DFT results

Tm₄O₅Te in P3̄m1 by HSE (remark: 4f levels left out) => calculated band gap Eg 1.17 eV
ZnMnO2(OH)2 in Pm by r2SCAN+rVV10 => calculated band gap Eg 1.06 eV
UCoSi₂ in Cmcm by r²SCAN => calculated band gap Eg 0.00 eV
Sr₂GaSbO₆ in P2₁/m by r²SCAN => calculated band gap Eg 2.10 eV; vs measured: Sr2GaSbO6 (B-site ordered tetragonal double perovskite, I4/m): band gap 3.83 eV (powder, 300 K, diffuse reflectance)
K6OI2 in Fm-3m by r2SCAN+rVV10 => calculated band gap Eg 0.47 eV
BaYb₃O₄ in I4/mmm by r²SCAN => calculated band gap Eg 0.00 eV
RbScF₄ in P4/mbm by HSE => calculated band gap Eg 8.72 eV
calcium diiodide in I4₁/amd by HSE => calculated band gap Eg 4.52 eV; vs measured: CaI2 (P-3m1): band gap 6.0 eV
potassium metaniobate in R3m by r²SCAN => calculated band gap Eg 3.03 eV
CaGa₂N₂ in P6₃/mmc, start: r²SCAN by GW (G₀W₀@r2SCAN) => calculated band gap Eg 2.48 eV
TiP-type ZrAs in P63/mmc by r²SCAN => calculated band gap Eg 0.00 eV; vs measured: band gap 0 eV (metallic, no gap)
Li₂MnF₅ in C2/c by HSE => calculated band gap Eg 4.23 eV